monoclinic NiP2 [C2/c] by OFR2 => ΔH_f -0.40 eV atom⁻¹ [measured: formation enthalpy -129.3 kJ/mol (298 K, relative to white phosphorus)]
rutile MgF2, r2SCAN-optimized structure by G₀W₀@PBE => computed lowest direct bandgap 12.12 eV [measured: band gap 12.0 eV]
B1 NaF by HSE06+D3 => c33 129 GPa, c44 28.9 GPa, c66 28.9 GPa [measured: C44 28.2 GPa (NaCl type, single crystal, 298 K)]
Ca4LaO(BO3)3 [Cm] by PBE => K_0 92 GPa
BaFeSi4O10 [P4/ncc] by HSEsol, Reuss's bound, as under hydrostatic pressure => K_0 86 GPa [measured: bulk modulus 62 GPa (gillespite I (tetragonal), single crystal, isothermal, static compression)]
LuCoC2 [Amm2] by r2SCAN+rVV10 => cohesion energy 6.65 eV atom⁻¹
Cs2AgBiCl6 double perovskite [Fm-3m] by vdW-DF-cx => c33 48.7 GPa, c44 8.6 GPa, c66 8.6 GPa [measured: C44 8.55 GPa (single crystal, 293 K, Brillouin light scattering)]
BaAg2SnS4 [I222] by rev-vdW-DF2 => ΔH_f -0.82 eV atom⁻¹
rocksalt LaTe by SCAN => ΔH_f -1.75 eV atom⁻¹ [measured: formation enthalpy -279.2 kJ/mol (298 K, Knudsen effusion mass spectrometry)]
USi3 [Pm-3m] by rVV10 => ΔH_f -0.29 eV atom⁻¹ [measured: formation enthalpy -128.9 kJ/mol, or -0.3339 eV/atom (tellurium reaction calorimetry)]
β-SrCN2 by PBE+D3 => ΔH_f -0.90 eV atom⁻¹ [measured: SrCN2 (phase not stated): formation enthalpy -72.5 kcal/mol (298 K)]
LuNi2B2C [I4/mmm] by LAK => c33 336 GPa, c44 62.8 GPa, c66 156 GPa [measured: C33 306.8 GPa (77 K, ultrasonic phase method), C44 59.7 GPa (77 K, ultrasonic phase method), C66 157.1 GPa (77 K, ultrasonic phase method)]
rocksalt LaS by revPBE => ΔH_f -2.09 eV atom⁻¹ [measured: formation enthalpy -456 kJ/mol, or -2.363 eV/atom (298 K)]
SrMn2As2 [P-3m1] by BLYP => cell parameter a 4.319 Å, c lattice constant 7.372 Å [measured: a = 4.29, c = 7.24 Å (trigonal, corrugated honeycomb Mn layers, single crystal, 5 K, single-crystal neutron diffraction)]
FeOCl [Pmmn] by HSEsol => shear modulus (isotropic average) 16.8 GPa, polycrystalline elastic modulus E 41.4 GPa, orientation-averaged Poisson's ratio 0.233, c11 152 GPa, c12 51.1 GPa, c13 2.4 GPa
GdScS3 [Pnma] by optB88-vdW => spin magnetic moment of Gd 6.88 μB
ordered scheelite-type Bi3FeMo2O12 by HSEsol => computed band gap 3.54 eV
pyrochlore AgSbO3, r2SCAN-optimized structure by CAM-B3LYP => computed lowest direct bandgap 5.21 eV [measured: band gap 2.3 eV (powder, spectroscopic ellipsometry)]
AlB2-type YB2 [P6/mmm] by revPBE+D3 => mean atomic volume 11.7 A^3/atom [measured: volume 12.12 Å³/atom (diffraction)]
KBiSe2 [R-3m] by BLYP => ΔH_f -0.82 eV atom⁻¹
cubic GaSb by HSE06 => cell parameter a 6.149 Å [measured: a = 6.09 Å (cubic, single crystal)]
orthorhombic EuF3 by revPBE+D3 => cell parameter a 6.672 Å, b 7.105 Å, c lattice constant 4.460 Å [measured: a = 6.623, b = 7.018, c = 4.396 Å (293 K, X-ray diffraction, on the paper's own axes)]
Cs3Cu2I5 [Pnma] by LAK => computed lowest direct bandgap 2.78 eV [measured: optical gap 4.1 eV (300 K, lowest peak of the photoluminescence excitation spectrum)]
Ni3TeO6 [R3] by r2SCANh => spin magnetic moment of Ni 1.69 μB [measured: ordered moment 1.93 μB (for Ni, taken as equal on the three Ni sites, at 1.5 K, by neutron diffraction, on a powder)]
Tl2TeI6 [P2_1/c] by LDA => computed lowest direct bandgap 1.35 eV [measured: optical gap 1.47 eV (optical)]
EuF2 [Fm-3m] by r2SCAN => c66 31.7 GPa
Au [Fm-3m] by r2SCANh => K_0 155 GPa [measured: bulk modulus 173 GPa (fcc)]
α-NiS by PBE+U (remark: in its own antiferromagnetic order) => total magnetic moment per atom 0.00 μ_B/atom
BaFeF4 [Cmc2_1] by PBE+U => computed band gap 3.34 eV
PtAs2 [Pa-3] by AM05 => cell parameter a 5.972 Å [measured: a = 5.968 Å (pyrite, 298 K, X-ray diffraction)]
Sc3CrO6 [R-3] by revPBE+D3 => highest zone-center phonon frequency with LO-TO splitting 716 1/cm
AlO(OH) [Pmn21] by optB86b-vdW => c33 350 GPa, c44 170 GPa, c66 126 GPa